First-principles data

Y6GaSn2 (P-62m) by r2SCAN+SOC (remark: doubtful: it includes the strain energy of another functional's geometry) => heat of formation -0.65 eV per atom
Cd4MgS3TeSe (Cm) by DFT-PBEsol => heat of formation -0.66 eV per atom
Ca4Po3Te (Pm-3m) by PET-MAD-S 1.6 (machine-learned potential) => heat of formation -1.70 eV per atom
GeSiO4 (P-421m) by DFT (r2SCAN) => heat of formation -2.37 eV per atom
CaGa2As2O7 (R32) by SOGGA11 (remark: doubtful: it includes the strain energy of another functional's geometry) => heat of formation -1.51 eV per atom
La3Zn2CdGa9 (F222) by MACE-MPA-0 (machine-learned potential) => heat of formation -0.52 eV per atom
Ba2IrNiZn6 (R-3m) by optB88-vdW (remark: doubtful: it includes the strain energy of another functional's geometry) => heat of formation -0.33 eV per atom
Mg2ZnCd3Se4Te2 (Cm) by DFT-PBEsol => heat of formation -0.71 eV per atom
Hf2Ti2BiSb (I4mm) by DFT (r2SCAN) => heat of formation -0.39 eV per atom
HfFeGe (I4/mmm) by BEEF-vdW (remark: doubtful: it includes the strain energy of another functional's geometry) => heat of formation -0.49 eV per atom
Hg3S2Se (Cc) by SevenNet-l3i5 (machine-learned potential) => heat of formation -0.16 eV per atom
Pb4Si4Ge5C3 (Imm2) by WC (remark: doubtful: it includes the strain energy of another functional's geometry) => heat of formation 0.53 eV per atom
Li3Ca2Sc3 (Amm2) by DFT-PBEsol => heat of formation 0.28 eV per atom
chalcopyrite CuAlS2 by DFT (r2SCAN) => heat of formation -0.99 eV per atom
Mg8Ag6Sn (R-3) by optPBE-vdW (remark: doubtful: it includes the strain energy of another functional's geometry) => heat of formation -0.14 eV per atom
Ru2NiAl3 (P4/mmm) by DFT-PBEsol => heat of formation -0.67 eV per atom
Al2B5N5As2 (R3m) by r2SCAN+rVV10 => heat of formation -0.51 eV per atom
ordered CuAlSe0.5Te1.5 (Cm) by MACE-MPA-0 (machine-learned potential) => heat of formation -0.39 eV per atom
CaYCu2Ga4 (Amm2) by hybrid DFT (HSE06) (remark: doubtful: it includes the strain energy of another functional's geometry) => heat of formation -0.48 eV per atom
MgY3N (R-3c) by DFT (r2SCAN) => heat of formation -0.85 eV per atom
VPt3 (P21/m) by DFT (r2SCAN) => heat of formation -0.50 eV per atom [measured: VPt3 (I4/mmm): formation enthalpy -110 kJ/mol (direct synthesis calorimetry at 1473 K)]
SrCuBiSe3 (P21/m) by r2SCAN+SOC (remark: doubtful: it includes the strain energy of another functional's geometry) => heat of formation -0.94 eV per atom
ordered Ga0.5Al0.5As0.5Sb0.5 (Pmm2) by PET-OMAD-S (machine-learned potential) => heat of formation -0.24 eV per atom
Cs2KMoBr3Cl3 (Fmm2) by DFT (r2SCAN) => heat of formation -1.79 eV per atom
Ni4CoAu2In3 (Pm) by DFT-PBEsol => heat of formation 0.05 eV per atom
InGaAl2BSb5 (Cm) by DFT-PBEsol => heat of formation 0.08 eV per atom
Pb3CdSeTe3 (Amm2) by r2SCAN+rVV10 => heat of formation -0.50 eV per atom
M'-type GdTaO4 by DFT (r2SCAN) => heat of formation -3.54 eV per atom
HfZr4Zn (P4/mmm) by BEEF-vdW (remark: doubtful: it includes the strain energy of another functional's geometry) => heat of formation -0.06 eV per atom
Mn7AsP3 (P-6m2) by DFT-PBEsol => heat of formation -0.43 eV per atom
Mn2Fe (C2/c) by vdW-DF-cx (remark: doubtful: it includes the strain energy of another functional's geometry) => heat of formation -0.06 eV per atom
Ga3Al2N2Sb3 (Cm) by DFT-PBEsol => heat of formation -0.13 eV per atom